Q: What does PET-MAD-S 1.6 (machine-learned potential) give for sphalerite-type cadmium(II) telluride (-4.5% [111] uniaxial strain)?
A: The lowest optical-branch frequency at the BZ center (negative for an imaginary mode) is 138.5 cm^-1.

Q: What does PET-MAD-S 1.6+D3(BJ) (machine-learned potential) give for monoclinic HgZn5Te6 in #8 (-1% equibiaxial strain in (100))?
A: The strain energy is 1.894 meV/atom and the mean in-plane stress σ∥ (positive = tensile) is -1.025 GPa.

Q: What does PBEsol give for tetragonal Sb2S2Te in #109 (remark: doubtful)?
A: The ρ is 4.941 g/cm³.

Q: What does r²SCAN give for trigonal ordered HfTa0.5Nb0.5N2 in #156 (10% unlike-species pairs, P3m1 ordering)?
A: The ρ is 12.90 g/cm³, the average nearest-neighbor distance is 2.220 angstrom, the unit-cell edge length a is 3.039 angstrom and the length of lattice vector c is 22.11 angstrom.

Task: estimate the EAM (force field) result for monoclinic ordered W0.75Mo0.25 in #10.
Answer: volume per atom 16 Å^3/atom

Q: What does SevenNet-0 (machine-learned potential) give for orthorhombic MgCoAu in #38 (P = 2.5 GPa)?
A: The volume per atom is 15 Å^3/atom.

Task: estimate the RPBE result for orthorhombic Al3AsSb2 in #44.
Answer: lowest optical-branch frequency at the BZ center (negative for an imaginary mode) 69.06 cm^-1

Task: estimate the r²SCAN result for Pb3ZrHf2O9 in Pmm2.
Answer: lowest optical-branch frequency at the BZ center (negative for an imaginary mode) -61.61 cm^-1, mean high-frequency relative permittivity 5.513 and isotropically averaged refractive index n(λ → ∞) 2.348

Task: estimate the PET-OMat-S (machine-learned potential) result for tetragonal HfNbNi2 in #123 (P = 3 GPa).
Answer: volume per atom 15 Å^3/atom

Q: What does PET-OMat-S (machine-learned potential) give for hexagonal VRuSi in #189?
A: The C44 is 89.49 GPa, the Poisson's ratio (Hill) is 0.325, the longitudinal acoustic velocity (polycrystalline average) is 6.563 km s⁻¹, the transverse sound velocity vt of the polycrystalline aggregate is 3.341 km s⁻¹ and the Debye characteristic temperature from elastic data is 466.1 K.

Task: estimate the optB88-vdW result for WSbBr in P-6m2.
Answer: average DOS within approximately ±0.2 eV of the Fermi level 0.785 states/eV per atom

Task: estimate the PBE result for rutile titania in #136 (-1.5% equibiaxial strain in (100)) (remark: doubtful).
Answer: lowest optical-branch frequency at the BZ center (negative for an imaginary mode) -37.82 cm^-1

Task: estimate the PBE result for cubic nickel(IV) oxide in #227 (-1% equibiaxial strain in (001)).
Answer: strain energy 1.181 meV/atom and mean in-plane stress σ∥ (positive = tensile) -1.531 GPa

Task: estimate the PET-OMat-S (machine-learned potential) result for orthorhombic Sc2NbVGa4Sb4 in #21.
Answer: volume per atom 20 Å^3/atom

Q: What does MACE-MPA-0 (machine-learned potential) give for hcp rhenium in #194 (remark: without LO-TO splitting)?
A: The top zone-centre optical mode is 111 cm^-1.

Task: estimate the LDA result for rhombohedral NaBiO2 in #166.
Answer: hole effective mass (harmonic mean over directions) 2.563 mₑ

Q: What does GLLB-SC give for a sheet of AlN?
A: The average electron effective mass is 0.51 mₑ.

Task: estimate the PBE+D3(BJ) result for monoclinic TaW3S2Se6 in #6 (+0.75% [001] uniaxial strain).
Answer: maximum first-shell S–neighbour separation r_max 2.427 angstrom and average transverse strain -0.035 %

Task: estimate the LDA result for LaAgSTe in P21/c (-0.8% biaxial strain in the (010) plane).
Answer: strain energy 1.123 meV/atom and mean in-plane stress σ∥ (positive = tensile) -0.944 GPa

Task: estimate the LDA result for rhombohedral ordered Cd0.5Zn0.5Te in #160.
Answer: unit-cell edge length a 4.386 angstrom, length of lattice vector c 21.64 angstrom, ρ 5.984 g/cm³ and average nearest-neighbor distance 2.649 angstrom

Measurements on Mo2Se3Te (alloy, P63/mmc) find an optical gap of 1.42 eV (1 layer, photoluminescence peak).
Q: What does GW (G0W0@PBEsol) give for Mo2Se3Te in P3m1?
A: The theoretical energy band gap is 1.1 eV.

Task: estimate the MACE-MPA-0 (machine-learned potential) result for monoclinic La2YLuO6 in #14 (+2% equibiaxial strain in (001)).
Answer: strain energy 8.577 meV/atom and mean in-plane stress σ∥ (positive = tensile) 4.432 GPa

Task: estimate the PBE result for trigonal In5GaP5Sb in #156.
Answer: volume per atom 27 Å^3/atom

Q: What does PBEsol give for tetragonal ordered Sc0.8In0.2N in #139 (+3% [110] uniaxial strain, lateral dimensions fixed)?
A: The average nearest-neighbor distance is 2.222 angstrom, the shortest Sc–neighbor distance in the first coordination shell is 2.197 angstrom and the maximum first-shell Sc–neighbour separation r_max is 2.320 angstrom.

Q: What does PBEsol give for tetragonal Y2PtZn in #123?
A: The volume per atom is 21 Å^3/atom.

When unstrained GaSe (R3m) is measured, the band gap is 2.1 eV (Photoluminescence).
Task: estimate the HSE06@PBE result for γ-gallium(II) selenide (biaxially strained by +3% in the (0001) plane, cell otherwise fixed).
Answer: theoretical minimum direct band gap 0.879 eV

Q: What does PBEsol give for monoclinic LiCo2S2O2 in #8 (+0.8% equibiaxial strain in (001))?
A: The strain energy is 0.576 meV/atom and the mean in-plane stress σ∥ (positive = tensile) is 1.207 GPa.

Q: What does PBE+D3 give for rhombohedral Ga2AsBi in #160 (remark: doubtful: it includes the strain energy of another functional's geometry)?
A: The ΔE relative to P3m1 is -16.65 meV/atom.

Task: estimate the r²SCAN result for orthorhombic SeMoO6 in #65.
Answer: theoretical energy band gap 0.5 eV

Task: estimate the PET-OMAD-S (machine-learned potential) result for tetragonal Pd5B in #139 (-2.4% [110] uniaxial strain).
Answer: volume per atom 14 Å^3/atom

Q: What does PBE give for rhombohedral Ba6SrV10 in #166?
A: The unit-cell edge length a is 6.228 angstrom and the length of lattice vector c is 46.24 angstrom.

Task: estimate the PBEsol result for monoclinic SnGeSiSe6 in #3 (+1.6% equibiaxial strain in (100)) (remark: doubtful: the gap is so narrow that the bands may be inverted).
Answer: hole effective mass (harmonic mean over directions) 0.919 mₑ